Computed values

## HgZnTe2 (P3m1)
DFT-r2SCAN results
E_form: -0.4 eV atom⁻¹

## KYSiSe₂S₂ (P2₁)
DFT-PBEsol results
remark: doubtful
average electron effective mass: 1.25 mₑ

## Sc2Hg3Sb4 (P-43m), +3.6% uniaxial strain along [110], other dimensions held
revTPSS results
remark: doubtful: the gap is so narrow that the bands may be inverted
hole effective mass m_h* harmonically averaged over directions: 0.123 mₑ

## Y₂Pd₃ZnSi₄ (P4̄m2), +2% biaxial strain in the (001) plane
OFR2 results
atomic volume: 17 Å³ per atom

## U₂N₂Te (I4/mmm), +1.8% shear strain between [100] and [001]
DFT-PBEsol results
average distance from each atom to its closest neighbor: 2.443 angstrom
smallest first-neighbour distance of uranium: 2.228 angstrom
longest U bond length in the first coordination shell: 2.231 angstrom

## Gd2AgZn (P4/mmm), -2% biaxial strain in the (001) plane
DFT-HSE06 results
N(E) within ~0.2 eV of E_F: 0.566 states/eV per atom
spin polarisation in the vicinity of the Fermi level: 15.41 %
highest spin moment of any atom: 7.350 Bohr magnetons
strain-induced change in total energy: 5.592 meV/atom
mean in-plane normal stress in the tension-positive convention: -1.707 GPa

## PbCd₂SeTe₂ (I4/mmm)
MACE-MPA-0 (machine-learned potential) results
lowest Γ-point phonon frequency excluding acoustic modes (imaginary reported as negative): 28.65 cm⁻¹

## FeAgO₄ (I4̄), +0.8% biaxial strain in the (100) plane
MACE-MPA-0 (machine-learned potential) results
strain-induced change in total energy: 0.445 meV/atom
mean in-plane normal stress in the tension-positive convention: 0.543 GPa

## Sc₄AsTeSe₃ (P1), P1 order
PET-OMAD-S (machine-learned potential) results
atomic volume: 23 Å³ per atom

## VBr2I (Ama2), spins 90° spiral
rev-vdW-DF2 results
magnetic moment per atom: 0.0 μB per atom

## alpha-TeO₂ (P4₁2₁2), +1% biaxial strain in the (001) plane
LAK results
energy at which optical absorption first reaches 10 per micrometre: 3.912 eV
reflectivity at 589 nm: 15.57 %
n(589 nm): 2.303
extinction coefficient κ (λ = 589 nm): 0.000
n(193 nm): 1.923
extinction coefficient κ (λ = 193 nm): 1.407
measured: unstrained TeO2 (P41212): refractive index 2.27 (at 633 nm)

## Ba₂SbTaO₆ (C2/m)
SevenNet-0 (machine-learned potential) results
lowest Γ-point phonon frequency excluding acoustic modes (imaginary reported as negative): -135.3 cm⁻¹

## Pd₃FePt₄ (P4/mmm), on the lattice of Mn3FePt4
DFT-r2SCAN results
compression modulus: 226 GPa

## Ru2CuAl6 (C2/m), Immm order
MACE-MPA-0 (machine-learned potential) results
atomic volume: 17 Å³ per atom

## Y₂SiCrO₈ (I4̄)
DFT-HSE06 results
atomic volume: 11 Å³ per atom

## Co₂PtCu₈ (C2/m)
DFT-r2SCAN results
lattice constant a: 13.11 angstrom
unit-cell edge length b: 3.709 angstrom
cell parameter along the c axis: 5.522 angstrom
theoretical density: 10.41 g/cm3
average distance from each atom to its closest neighbor: 2.486 angstrom
lattice angle β of the conventional cell: 102.5 °

## Cr₂W₅ (C2/m)
DFT-PBEsol results
N(E) within ~0.2 eV of E_F: 0.539 states/eV per atom

## Mo4V5CrCo2 (C2/m)
DFT-r2SCAN results
theoretical density: 8.401 g/cm3
average distance from each atom to its closest neighbor: 2.527 angstrom
lattice constant a: 8.257 angstrom
unit-cell edge length b: 4.809 angstrom
cell parameter along the c axis: 8.480 angstrom
lattice angle β of the conventional cell: 108.4 °

## Hg3Zn3S4Se2 (P3m1), +1.5% uniaxial strain along [11-20]
DFT-r2SCAN results
atomic volume: 24 Å³ per atom

## BaCa₂Sc₄O₉ (R3̄m)
WC results
computed band gap E_g: 2.5 eV

## Mo₃Te₂S₂ (C2/m)
DFT-r2SCAN results
remark: doubtful: it includes the strain energy of another functional's geometry
E_form: -0.4 eV atom⁻¹

## Li2YAsO4 (P2/m)
DFT-PBEsol results
E_form: -2.1 eV atom⁻¹

## K3SF (Pm-3m)
DFT-HSE06 results
E_form: -1.7 eV atom⁻¹

## AuPbSb (F-43m)
RPA@r2SCAN results
E_form: 0.0 eV atom⁻¹

## RbCuCaS₂ (Cmme)
DFT-HSE06 results
computed smallest valence-to-conduction band gap at the same k-point: 3.592 eV

## Al₅As₄Sb (Imm2), +3.6% biaxial strain in the (001) plane
DFT-PBEsol results
atomic volume: 25 Å³ per atom

## MnSe (P6₃/mmc)
DFT (LDA) results
remark: not the ground state
compression modulus: 56 GPa

## HfSb (P2₁3)
DFT-r2SCAN results
N(E) within ~0.2 eV of E_F: 0.351 states/eV per atom
polycrystalline shear modulus in the Voigt-Reuss-Hill approximation: 61.51 GPa
E_Hill: 157.1 GPa
c11: 230.7 GPa
c12: 60.92 GPa
c44: 49.47 GPa

## U₂Pt₂Sn (P4/mbm)
DFT-PBEsol results
lattice constant a: 7.625 angstrom
cell parameter along the c axis: 3.645 angstrom
theoretical density: 15.44 g/cm3
average distance from each atom to its closest neighbor: 2.842 angstrom

## BaIn2O4 (R-3m), on the lattice of BaBi2O4
HSE06+D3 results
computed band gap E_g: 2.0 eV
measured: unstrained BaIn2O4 (monoclinic, P21/c): band gap 2.8 eV (powder, diffuse reflectance)

## FePd₈Cu₂ (C2/m)
DFT-PBEsol results
speed of sound (longitudinal, polycrystalline): 4.989 km s⁻¹
transverse wave speed c_T in a polycrystalline solid: 2.392 km s⁻¹
Debye temperature (elastic): 333.6 K

## Fe₉Al₂In (P3̄m1)
DFT-PBEsol results
E_form: 0.0 eV atom⁻¹